mBJ predicts that T2-Al₂C₂Mg (+1% uniaxial strain along [11-20]) (remark: doubtful) has a hole mass (harmonic mean over directions) of 0.656 m_e.
PBE+D3(BJ) predicts that CdCl2-type Br₂Cd (at 4 GPa) has a lowest optical phonon at the zone centre (negative if imaginary) of 91.91 cm⁻¹, a mean lattice thermal conductivity at 300 K of 2.792 W/(m K), a lattice thermal conductivity across the c axis at 300 K of 3.007 W/(m K), a lattice thermal conductivity along the c axis at 300 K of 2.362 W/(m K) and a mean lattice thermal conductivity at 300 K with a single isotope of each element of 2.807 W/(m K).
In the lab, unstrained Al4C3 (R-3m) shows a band gap of 2.3 eV (single crystal, optical absorption). hybrid DFT (HSE06) gives rhombohedral Al₄C₃ (+1.6% uniaxial strain along [0001]) a calculated band gap of 2.16 eV.
PET-OMat-S (machine-learned potential) predicts that HfNiGe (F-43m) (remark: doubtful) has a mean lattice thermal conductivity at 300 K of 17.48 W/(m K) and a mean lattice thermal conductivity at 300 K with a single isotope of each element of 18.25 W/(m K).
Measurements on AlLi (Fd-3m) find a = 6.37 Å (δ, cubic) and a density of 1.725 g/cm³ (δ, cubic). DFT-PBEsol gives beta-AlLi (Fd-3m, cubic) a lattice constant a of 6.320 Å, a density of 1.785 g/cm³ and a mean distance to the nearest neighbour of 2.737 Å.
DFT-PBEsol gives AuPt (R-3m, rhombohedral) a volume of 15.9 Å³/atom.
DFT (r2SCAN) gives delafossite CuRhO2 (R-3m) an electron effective mass of 0.56 m_e.
PBEsol on HSE06 bands+SOC predicts that cubic AsB has an electron mobility at 300 K (mean over directions) of 1348 cm²/(V s) and a hole mobility at 300 K (mean over directions) of 2142 cm²/(V s).
DFT-PBEsol gives Al₂IrRh (P4/mmm, tetragonal) (1 + 1 superlattice) a resistivity from phonons at 300 K (in the basal plane) of 5.484 μΩ cm, a resistivity from phonons at 300 K (along c) of 5.802 μΩ cm, an electron-phonon coupling constant λ of 0.156 and an electrons' mean free path at 300 K of 57.12 nm.
DFT-PBEsol predicts that fluorite-type AuGa₂ (-2.4% uniaxial strain along [001]) has a resistivity times mean free path, ρλ (in the basal plane) of 10.00 10⁻¹⁶ Ω m², a resistivity times mean free path, ρλ (along c) of 11.11 10⁻¹⁶ Ω m², an energy relative to the unstrained cell of 0.720 meV/atom and a uniaxial stress, positive in tension of -0.816 GPa.
When unstrained LiS2Ti (P-3m1) is measured, the volume is 16.03 Å³/atom (diffraction). DFT-PBE predicts that 1T-LiS₂Ti (P-3m1, trigonal) (-0.8% biaxial strain in the (11-20) plane) has a volume of 15.8 Å³/atom.
DFT-PBEsol predicts that AgAuCd₂ (Fm-3m, cubic) has an elastic constant C44 of 56.35 GPa and a Poisson's ratio (Hill average) of 0.420.